DFT results

## monoclinic FeSbTe (P21/c), +2.25% uniaxial strain along [100]
PET-OMAD-S (machine-learned potential) results
average volume per atom: 20.1 A^3/atom

## FeV2S4 (C2/m)
HSE results
remark: doubtful: the cell isn't fully relaxed
average volume per atom: 17.2 A^3/atom

## tetragonal As2BaCu6 (P4/mmm)
GGA-PBEsol results
average volume per atom: 16.5 A^3/atom

## trigonal C3N3V2W4 (P3m1)
HSE results
average volume per atom: 9.7 A^3/atom

## orthorhombic C4H3F2N (Pbca), at 2 GPa
vdW-DF3-opt1 results
average volume per atom: 8.8 A^3/atom
experiment: C4H3F2N (Pbca) at ambient pressure: volume = 10.40 Å³/atom (120 K, diffraction)

## C34H20F4O2 (P-1), at 4.5 GPa
rVV10 results
average volume per atom: 8.3 A^3/atom
experiment: C34H20F4O2 (P-1) at ambient pressure: volume = 10.09 Å³/atom (93 K, diffraction)

## urea phase IV (CH4N2O)
rVV10 results
remark: doubtful
average volume per atom: 8.1 A^3/atom

## Mg2ZnAl (P4mm)
GGA-PBEsol results
average volume per atom: 18.4 A^3/atom

## tetragonal FeNiPt6 (P4/mmm), +3% biaxial strain in the (001) plane
EAM (force field) results
average volume per atom: 14.1 A^3/atom

## cubic LaO6OsRa2 (Fm-3m), +3% biaxial strain in the (001) plane
GGA-PBEsol results
average volume per atom: 16.7 A^3/atom

## 4Hc-tantalum diselenide (P63mc), +1% biaxial strain in the (0001) plane
rev-vdW-DF2 results
average volume per atom: 22.2 A^3/atom
experiment: unstrained TaSe2 (P63mc): volume = 21.75 Å³/atom (diffraction)

## tetragonal Co7Fe (P4/mmm)
PET-OMat-S (machine-learned potential) results
average volume per atom: 11.0 A^3/atom

## hexagonal Al3BRu6Y2 (P-6m2)
MACE-MPA-0 (machine-learned potential) results
average volume per atom: 16.1 A^3/atom

## triclinic MoNb2S6Se2W (P1), -2% biaxial strain in the (001) plane
GFN1-xTB (tight binding) results
average volume per atom: 16.3 A^3/atom

## rhombohedral AlGaIn2Se6 (R3m)
PET-MAD-S 1.6+D3(BJ) (machine-learned potential) results
average volume per atom: 25.3 A^3/atom

## cubic Co7Ge (Fm-3m)
GGA-PBEsol results
average volume per atom: 10.6 A^3/atom

## rhombohedral AgAuSn4 (R-3m)
r²SCAN results
average volume per atom: 25.4 A^3/atom

## hexagonal lanthanum fluoride selenide (P63/mmc), -1% biaxial strain in the (0001) plane
PET-OMat-S (machine-learned potential) results
average volume per atom: 21.2 A^3/atom

## cubic AuGeSb (F-43m)
rev-vdW-DF2 results
average volume per atom: 23.7 A^3/atom

## rhombohedral Co2PdSn4 (R-3m)
PET-OMat-S (machine-learned potential) results
average volume per atom: 19.3 A^3/atom

## AgCu3Zn4 (P4/mmm), +1.5% uniaxial strain along [001]
r2SCAN+D3(BJ) results
average volume per atom: 13.0 A^3/atom

## hexagonal C2GaW3 (P63/mmc), at 12 GPa
AM05 results
average volume per atom: 11.7 A^3/atom

## FeSi-type ruthenium monosilicide, +1.6% uniaxial strain along [110]
GGA-PBEsol results
average volume per atom: 13.0 A^3/atom

## V3Cr3Sb2 (R32), at 10 GPa
r²SCAN results
average volume per atom: 13.4 A^3/atom